First-principles data

According to HSEsol, the (010) facet of ordered Zr₀.₅Ti₀.₅O₂ (space group P2₁/m) (d_slab = 7.7 Å) has a calculated smallest direct gap of 5.373 eV. In the lab, bulk Zr0.5Ti0.5O2 (alloy, Pbcn) shows a band gap of 3.65 eV (diffuse reflectance at room temperature).
At the HSE06@PBE level, the (100) facet of In₂AlAs₃ (space group I-4m2) (d_slab = 4.2 Å) shows a calculated smallest direct gap of 2.231 eV.
At the HSE06@PBE level, the (110) facet of rock-salt BaSe (space group Fm-3m) (d_slab = 14.1 Å) shows a calculated smallest direct gap of 2.674 eV. Measurements on bulk BaSe (NaCl structure, Fm-3m) find a smallest direct gap of 3.66 eV (2 K, at X).
According to HSE06@PBE, the (10-10) facet of MgZn₅O₆ (space group P31m) (d_slab = 14.6 Å) has a calculated smallest direct gap of 3.152 eV.
According to hybrid DFT (HSE06), a free-standing 2D crystal of SnSSe (space group P3m1) (4-layer-thick film) has a calculated smallest direct gap of 1.815 eV.
According to HSE06@PBE, Ba₃P₄ (space group Fdd2) has a calculated smallest direct gap of 1.081 eV.
At the DFT (LDA) level, the (100) surface of ZrS2 (space group Pca21) (9.6 Å film) shows a calculated smallest direct gap of 1.321 eV.
According to HSE06@PBE, the (11-20) surface of wurtzite MgO (space group P63mc) (5.0 Å film) has a calculated smallest direct gap of 4.368 eV. In experiments on bulk MgO (magnesia, Fm-3m), the band gap is 7.8 eV.